First-principles data

At the HSE12s level, Be1 Ca1 Si1 (F-43m) shows a volume of 20.5 Å³ per atom.
Measurements on Fe1 Ga1 (R-3m) find a volume of 13.33 Å³/atom (diffraction). According to r2SCAN meta-GGA, Fe1 Ga1 (Pm-3m) has a volume of 12.7 Å³ per atom.
At the DFT (PBEsol) level, Hg2 Mg4 Se1 Te5 (P3m1) shows a volume of 32.7 Å³ per atom.
In the lab, unstrained Ca1 Mg2 Sb2 (P-3m1) shows a volume of 28.51 Å³/atom (diffraction). According to PET-OMat-S (machine-learned potential), Ca1 Mg2 Sb2 (P-3m1) (+0.5% uniaxial strain parallel to [11-20]) has a volume of 28.9 Å³ per atom.
At the Stillinger-Weber (force field) level, Cd1 S1 Se2 Zn2 (Cm) shows a volume of 23.4 Å³ per atom.
According to DFT (PBEsol), LiZrPdAl (F-43m) has a volume of 15.6 Å³ per atom.
According to PET-OMAD-S (machine-learned potential), B7 N4 P3 (I-4m2) has a volume of 8.1 Å³ per atom.
At the TM level, Ca1 F6 Ge1 (Fm-3m) shows a volume of 16.7 Å³ per atom.
According to DFT (PBEsol), As3 Ga3 In2 P2 (Imm2) ((001) in-plane biaxial strain of +1%) has a volume of 23.9 Å³ per atom.
According to r2SCAN meta-GGA, NiAlP (F-43m) has a volume of 13.4 Å³ per atom.
According to r2SCAN meta-GGA, N2 Ta1 Ti1 (P-3m1) has a volume of 10.3 Å³ per atom.
As measured, unstrained Al4C3 (R-3m) has a volume of 11.42 Å³/atom (diffraction). According to DFT-LDA, rhombohedral Al₄C₃ (R-3m) (-1% uniaxial strain parallel to [1-100]) has a volume of 11.2 Å³ per atom.